## trigonal CaO6TeTi (#149)
r²SCAN results
energy of formation: -2.44 eV per atom

## monoclinic AsO4Pd (#10)
r²SCAN results
bulk modulus: 169 GPa

## tetragonal NbPt (#123)
r²SCAN results
density: 14.80 g/cm³
energy above competing phases: -56 meV/atom
cohesive energy: 6.77 eV/atom
states at Fermi level: 0.56 per eV per atom

## monoclinic Bi2O12SbSc3 (#13), gap: HSE06, wavelength: 589, thickness: 500
r²SCAN with spin-orbit coupling, by independent particles and with the shift to HSE06's gap, at long wavelengths results
long-wave refractive index by independent particles with spin-orbit coupling: 2.13
long-wave birefringence by independent particles with spin-orbit coupling: 0.071

## Al14P8Te9 (P21)
HSE06 results
theoretical band gap: 1.89 eV

## orthorhombic CoCu2Ti (#59)
r²SCAN results
net moment: 0.00 μB per atom

## orthorhombic BiKMg2Te (#62)
HSE06+D3 results
theoretical least direct gap: 1.24 eV
theoretical band gap with spin-orbit coupling: 0.98 eV
density: 4.47 g/cm³
energy above competing phases: 71 meV/atom

## hexagonal Ir3Os3W(0001) surface (#176)
r²SCAN results
work function: 5.39 eV

## tetragonal La4LiTe5 (#79)
r²SCAN+rVV10 results
energy of formation: -1.75 eV per atom

## monoclinic La6N10Zr3 (#12)
r²SCAN results
net moment: 0.00 μB per atom

## cubic HfN8Ti7 (#225), neutral nitrogen-site vacancy
r²SCAN results
change of the net moment by a vacancy: 0.00 μB

## tetragonal SnTe5Tl2 (#140)
r²SCAN+rVV10 results
energy of formation: -0.24 eV per atom

## PbBiAlTiO6 (P4/m)
PBEsol results
energy of formation: -2.21 eV per atom

## orthorhombic Al2CS (#26)
r²SCAN results
volume: 15.2 Å³ per atom

## Nb6GaC4 (Cmcm)
r²SCAN results
density: 7.85 g/cm³
energy above competing phases: 19 meV/atom
cohesive energy: 7.18 eV/atom
states at Fermi level: 0.35 per eV per atom

## monoclinic AlCuPt4 (#10)
r²SCAN results
shear modulus: 75 GPa
Young's modulus: 202 GPa

## tetragonal Ca9O9W2(001) surface (#129)
r²SCAN results
work function: 3.99 eV

## rhombohedral AlFe(02-21) surface (#166)
r²SCAN results
surface energy: 2.04 J/m²

## monoclinic IrLa4O7(20-1) surface (#12)
r²SCAN results
remark: on (20−1), next to La and O
barrier to splitting adsorbed H2 in r2SCAN: 0.39 eV
barrier to splitting gaseous H2 in r2SCAN: 0.3 eV
energy of H2's fragments side by side in r2SCAN: 0.27 eV
transition-state energy for splitting H2 in r2SCAN: 0.30 eV

## orthorhombic CaHf2O7Si (#63), interstitial chlorine atom
r²SCAN, against HSE06's band edges results
defect's donor level, below the conduction-band bottom: 3.69 eV
defect's acceptor level, above the valence-band top: 2.28 eV
defect's deepest level, from the nearer band edge: 2.28 eV

## Gd(CN2)F (Pnma)
an estimate of Ce³⁺'s light (r²SCAN+U ΔSCF and a learned potential's force constants) results
remark: in a strongly distorted host
estimated Stokes shift of Ce³⁺: 0.21 eV
estimated width of each of Ce³⁺'s two emission bands at 300 K: 183 meV

## tetragonal BaCrP (#129)
r²SCAN+rVV10 results
shear modulus: 13 GPa
Young's modulus: 32 GPa

## cubic B6GaNi20Zn2 (#225)
r²SCAN results
density: 8.51 g/cm³
energy above competing phases: 4 meV/atom
cohesive energy: 4.97 eV/atom
states at Fermi level: 0.29 per eV per atom

## orthorhombic AlO5WY (#55)
r²SCAN results
density: 6.94 g/cm³
cohesive energy: 6.77 eV/atom

## monoclinic Ag16Cd7I2Mn2S6Sn7Te24 (#8)
r²SCAN+rVV10 results
energy above competing phases: 75 meV/atom
cohesive energy: 2.96 eV/atom

## orthorhombic PdSb7Ti3 (#62)
r²SCAN results
shear modulus: 54 GPa
Young's modulus: 136 GPa

## monoclinic Al2CsF15Ti2 (#5)
r²SCAN results
shear modulus: 20 GPa
Young's modulus: 47 GPa

## orthorhombic Cs2F5GdHNa (#38)
r²SCAN results
volume: 18.9 Å³ per atom

## monoclinic Au3MgNiPt5(001) surface (#12)
r²SCAN results
work function: 5.23 eV

## orthorhombic Cr3O12Sc2 (#42), element: O, hole: whole
r²SCAN, with a whole hole results
first inflection of the O K edge with a whole hole: 529.3 eV
first peak of the O K edge with a whole hole: 529.8 eV
cross-section at the first peak of the O K edge with a whole hole: 0.947 Mb
tallest peak of the O K edge with a whole hole: 531.3 eV

## orthorhombic BaIn2S4Se2Si (#43)
HSE06+D3 results
energy of formation: -1.04 eV per atom

## rhombohedral Ba7F8S3 (#166)
r²SCAN+rVV10, without spin-orbit coupling, averaged at 300 K, over all directions results
mean hole mass: 5.35 mₑ